Simulation summary

A (001) slab of manganese phosphide (MnP) (~9 Å thick) was studied in r²SCAN+rVV10 (remark: doubtful: a missing or small moment may come from starting with too little spin, or none), where its workfunction equals 5.14 eV.

4H-copper was studied in PBE, where its average volume per atom equals 12.1 Å^3/atom. In the lab, Cu (Fm-3m) shows a volume of 11.81 Å³/atom (diffraction).

Te replacing Br in potassium bromide (KBr) in Pm3̄m (1 out of 16) was studied in PBEsol, where its net magnetic moment of the simulation cell (spin only) equals 1 Bohr magnetons and its maximum local spin moment equals 0.558 Bohr magnetons.

Within LDA, the (112̄0) facet of NiPt in R3̄m (9.3 Å thin film) is found to have an electronic density of states near the Fermi level (within about 0.2 eV) of 1.732 states/eV per atom, a spin polarisation of the electronic states near the Fermi level of -49.77 % and a maximum local spin moment of 0.807 Bohr magnetons.